NaTlZn2F6 (space group P4/mmm) / r2SCAN+rVV10 / V/N 13.1 Å3/atom
NaWF4 (space group #15) / DFT-r2SCAN / V/N 13.1 Å3/atom
CsK2MnH6 (space group I4/mmm) / DFT-r2SCAN / V/N 15.9 Å3/atom
MnCrO4 (space group P21/c) / PBE+U / V/N 9.7 Å3/atom [measured: MnCrO4 (Cmcm): volume = 12.84 Å³/atom (298 K, diffraction)]
Rb2AgO2 (space group Immm) / DFT-r2SCAN / V/N 19.0 Å3/atom
Ti3Cr4As7 (space group #166) / DFT-r2SCAN / V/N 17.2 Å3/atom
Hf2Sn2S5 (space group C2/m) / r2SCAN+rVV10 / V/N 24.3 Å3/atom
CrCoSiP (space group P21), no spin / DFT-r2SCAN / V/N 11.2 Å3/atom
La2AuN (space group #194) / DFT-r2SCAN / V/N 23.4 Å3/atom
AgInTe2 (space group P4/mmm) / DFT-r2SCAN / V/N 27.3 Å3/atom [measured: AgInTe2 (I-42d): volume = 33.02 Å³/atom (diffraction)]
NOI (space group #12) / r2SCAN+D4 / V/N 23.9 Å3/atom
OsTeSe (space group #198) / DFT-r2SCAN / V/N 20.0 Å3/atom